First-principles data

Within PET-OMat-S (machine-learned potential), LaCu2In (Fm-3m) (-4.5% uniaxial strain along [111], other dimensions held) is found to have a lowest zone-center optical phonon frequency (negative if imaginary) of 80.50 cm-1.

AlSc₄In₂N₇ (Imm2) was studied in MACE-MPA-0 (machine-learned potential), where its heat of formation equals -1.15 eV/atom.

Bi2S3 (R-3m) (+1.5% biaxial strain in the (0001) plane, other dimensions held) was studied in optB88-vdW, where its lowest zone-center optical phonon frequency (negative if imaginary) equals 39.62 cm-1.

Within rSCAN, nickel trialuminide (R3̄m) (+0.75% (0001) biaxial strain) (remark: doubtful) is found to have a mean Fermi velocity ⟨vF⟩ of 6.953 10⁵ m/s.

Within r²SCAN, Al₂Ru (P3̄m1) is found to have an average volume per atom of 14.8 A^3/atom.

Within HSE06@PBE, an ultrathin sheet of hafnium nitride bromide is found to have an EA of 3.82 eV.

An ultrathin sheet of tin(II) selenide was studied in DFT-LDA (remark: without LO-TO splitting), where its highest Γ-point phonon frequency equals 240 cm-1.

Within PBE+D3(BJ), MoWTe₄ (P2₁/m) is found to have a lattice constant a of 6.302 Å, a lattice parameter b of 3.482 Å, a cell length c of 13.40 Å, a mass density of 8.947 g/cc, a mean NN distance of 2.738 Å and a conventional unit cell angle β of 93.93 °.

Within r2SCAN+rVV10, Pt₂SSe₃ (C2/m) (remark: doubtful: it includes the strain energy of another functional's geometry) is found to have an energy per atom referenced to the Pm atomic arrangement of -1.410 meV/atom.

bismuth oxyselenide (I4/mmm) (+4.5% [001] uniaxial strain) was studied in GGA-PBEsol (remark: without LO-TO splitting), where its highest Γ-point phonon frequency equals 435 cm-1.

Within GGA-PBEsol, KTl2Bi (Fm-3m) is found to have a lowest zone-center optical phonon frequency (negative if imaginary) of 60.19 cm-1.

CaMgGeSe3 (P-6) was studied in GGA-PBE (remark: without LO-TO splitting), where its highest Γ-point phonon frequency equals 205 cm-1.

Within GGA-PBE, Al₂InYN₄ (Cm) is found to have a mass density of 5.646 g/cc, a mean NN distance of 2.075 Å, a lattice constant a of 10.41 Å, a lattice parameter b of 3.134 Å, a cell length c of 5.705 Å and a conventional unit cell angle β of 97.65 °.

ScBN2 (C2/m) was studied in SevenNet-l3i5 (machine-learned potential), where its heat of formation equals -0.81 eV/atom.

Ga₂Cu₂S₃Se (C2) (C2-ordered, unlike-pair fraction 42%) was studied in GGA-PBEsol, where its ΔE relative to the C2 ordered structure (50% unlike pairs) equals 3.735 meV/atom.

Within GGA-PBEsol, SbB4As5 (R3m) is found to have a heat of formation of 0.06 eV/atom.

TiAlB4 (Pmmm) was studied in GGA-PBE, where its heat of formation equals -0.51 eV/atom.

Within r²SCAN, ZrTiPb₂O₆ (P4/mmm) (remark: doubtful) is found to have an effective mass of electrons of 0.80 mₑ.

Within PBE+D3(BJ), PtSnS₄ (P2/m) is found to have a directional harmonic mean hole mass ⟨1/mh*⟩⁻¹ of 0.499 mₑ.

In experiments on MoWS2Se2 (alloy, P63/mmc), the optical gap is 1.74 eV (nanostructure, UV-Vis absorbance). Within DFT-LDA, MoWS₂Se₂ (Pm) is found to have a calculated electronic band gap of 0.74 eV.

SbBN₂ (P3̄m1) was studied in rev-vdW-DF2, where its heat of formation equals 0.39 eV/atom.

Ga₂AlInAsBi₃ (Cm) was studied in GGA-PBEsol, where its heat of formation equals 0.01 eV/atom.

Within Tersoff (force field), GeSi2 (P3m1) (-3% uniaxial strain along [0001]) is found to have a lowest zone-center optical phonon frequency (negative if imaginary) of 101.1 cm-1.

GeSi₂N₄ (Pm) (shear strain of +3% between the [010] and [100] directions) was studied in GGA-PBE, where its mean NN distance equals 1.763 Å, its shortest N–neighbor distance in the first coordination shell equals 1.726 Å and its distance from nitrogen to the furthest atom in its first coordination sphere equals 1.850 Å.

Sn2GeSiS8 (Pmmm) was studied in PBE+D3(BJ) (remark: doubtful: it includes the strain energy of another functional's geometry), where its heat of formation equals -0.22 eV/atom.

Within GGA-PBE, InSc₂N₃ (Immm) (remark: without LO-TO splitting) is found to have a highest Γ-point phonon frequency of 532 cm-1.

Within PW91, Sn2GeSi (Pmm2) is found to have an electronic DOS in a window of about ±0.2 eV centered on the Fermi energy of 0.065 states/eV per atom.

Within r²SCAN, InAlScYN₄ (Cm) (+2.4% [001] uniaxial strain) is found to have a distance from aluminum to the furthest atom in its first coordination sphere of 2.146 Å and a mean transverse normal strain of -0.520 %.

Al₂GaAsSb₂ (Pm) was studied in PET-OMat-S (machine-learned potential), where its lowest zone-center optical phonon frequency (negative if imaginary) equals 45.47 cm-1.

Within GLLB-SC, Ge5STe4 (Cm) (-1.2% biaxial strain in the (001) plane) is found to have a directional harmonic mean hole mass ⟨1/mh*⟩⁻¹ of 0.275 mₑ.

Al₂TaTi (P4/mmm) was studied in GGA-PBE, where its average volume per atom equals 16.6 A^3/atom.

NiPdPtCo (Cmmm) was studied in EAM (force field) (remark: without LO-TO splitting), where its highest Γ-point phonon frequency equals 259 cm-1.